Calculated properties

[DD-RSH-CAM] Hf3 S5 Se5 Zr2 (P3m1, #156): calculated widest gap near the Fermi level = 1.345 eV, calculated gap between filled and empty levels = 1.345 eV
[PBEsol] O6 Pt1 Ra2 Sc1 (Fm-3m, #225), Cl replacing O, on 1 of 24 sublattice sites: substitution energy = 1.50 eV
[r2SCAN+rVV10] O4 Sn2 Ti1 (P4_2/mbc, #135), P replacing Sn, on 1 of 8 sublattice sites (remark: doubtful: the cells may be in different spin or electronic states, so their differences needn't come from the stated change): net spin moment of the cell = 0.333 μB, largest spin moment on one atom = 0.159 μB
[r2SCAN] Co1 Ru1 Y2 (P4/mmm, #123), Fe replacing Ru, on 1 of 8 sublattice sites (remark: doubtful: the run may have ended in a false, metastable or unconverged electronic or spin state): density of states within about 0.4 eV of the Fermi level = 0.788 states/eV per atom, spin polarisation near the Fermi level = -37.88 %, net spin moment of the cell = 6.715 μB, largest spin moment on one atom = 2.639 μB
[PET-OMAD-S (machine-learned potential)] BaSr2Au3In9 (Fmm2): transverse speed of sound in a polycrystal = 1.575 km/s, elastic Debye temperature = 176.9 K
[r2SCAN] Pd8Zn2As (Immm): density of states within about 0.4 eV of the Fermi level = 0.417 states/eV per atom
[r2SCAN] Al4 Ga4 N7 P1 (Pm, #6), Pb replacing Al (site 1 of 4), on 1 of 8 sublattice sites: lattice constant a = 5.626 Å, lattice constant b = 3.285 Å, lattice constant c = 10.72 Å, mean distance from the doped site to its 3 nearest neighbours = 2.270 Å, change in volume per atom = 3.698 %
[r2SCAN] Hg1 S1 Se2 Zn2 (Imm2, #44), P replacing Se (next to 2 Hg and 2 Zn), on 1 of 10 sublattice sites: lattice constant a = 3.967 Å, lattice constant b = 4.046 Å, lattice constant c = 17.53 Å, mean distance from the doped site to its 4 nearest neighbours = 2.382 Å, change in volume per atom = -1.064 %
[r2SCAN] La3 Pt2 Si4 (C2/m, #12), neutral La vacancy (site 2 of 2), supercell size: 27 atoms, reference: pure elements: defect formation energy = 4.85 eV
[LDA] Cd1 Pb5 Se3 Te3 (P1, #1), neutral Cd-on-Te antisite (next to 6 Pb), supercell size: 24 atoms, reference: pure elements: defect formation energy = 1.97 eV
[r2SCAN-L] Au3 Yb1 (Pmmn, #59) (remark: doubtful): density of states within about 0.2 eV of the Fermi level = 0.336 states/eV per atom
[HSE06+D3(BJ)] γ-InSe (R3m), Nb substituting for Se (site 1 of 2), 1 in 14 (remark: doubtful): calculated widest gap near the Fermi level = 0.766 eV, calculated gap between filled and empty levels = 0.766 eV [experiment: undoped InSe (γ, R3m): band gap 1.25 eV (single crystal, 298 K, PL peak energy, exfoliated multilayer flake about 20 nm thick, photoluminescence)]
[r2SCAN] 4H-tin disulfide (P6_3mc, #186): calculated widest gap near the Fermi level = 1.763 eV, calculated gap between filled and empty levels = 1.763 eV [experiment: band gap 2.22 eV (4-layer polytype, optical absorption)]
[r2SCAN] Pb7 S5 Se2 (P-1, #2), neutral Pb self-interstitial, supercell size: 28 atoms, reference: pure elements: defect formation energy = 2.65 eV
[r2SCAN] As1 Ga2 Sb1 (P1, #1), Sn replacing Ga (site 4 of 4), on 1 of 16 sublattice sites: lattice constant a = 4.216 Å, lattice constant b = 7.242 Å, lattice constant c = 7.310 Å, mean distance from the doped site to its 4 nearest neighbours = 2.757 Å, change in volume per atom = 2.438 %
[SOGGA] Ag3 In6 Sr2 (10-10) surface (P-62m, #189), 21.9 Å thick film (remark: doubtful: it includes the strain energy of another functional's geometry): surface energy = 0.76 J/m²
[r2SCAN] WCo5 (P-62m), (10-10) surface, 15.1 Å film: density of states within about 0.2 eV of the Fermi level = 0.985 states/eV per atom, spin polarisation near the Fermi level = -33.65 %, largest spin moment on one atom = 1.865 μB
[MEAM (force field)] Ni2 Pd13 (P-1, #2): shear modulus (Hill average) = 51.29 GPa, Young's modulus (Hill average) = 141.4 GPa, Poisson's ratio (Hill average) = 0.378, longitudinal speed of sound in a polycrystal = 4.750 km/s, transverse speed of sound in a polycrystal = 2.103 km/s, elastic Debye temperature = 290.9 K
[r2SCAN] Bi1 Ru1 Sb1 (010) surface (P2_1/c, #14), 13.6 Å thick film: surface energy = 1.04 J/m²
[HSE06] Al1 B4 Cr1 Fe2 (Pmmm, #47): density of states within about 0.4 eV of the Fermi level = 0.190 states/eV per atom, spin polarisation near the Fermi level = -10.70 %, largest spin moment on one atom = 1.995 μB
[SevenNet-0 (machine-learned potential)] TaCrB4 (P6/mmm): volume = 8.4 Å³ per atom
[HSE06] Mn1 S5 Se1 Ti2 (Cm, #8): largest spin moment on one atom = 3.423 μB
[r2SCAN] PbSnS2 (Pmmn), (100) surface, 8.2 Å film: calculated band gap = 1.22 eV [experiment: bulk PbSnS2 (Pnma): optical gap 1.05 eV]
[PET-MAD-S 1.6 (machine-learned potential)] Ag2 Au1 Pd5 (Cmmm, #65): transverse speed of sound in a polycrystal = 1.838 km/s, elastic Debye temperature = 245.7 K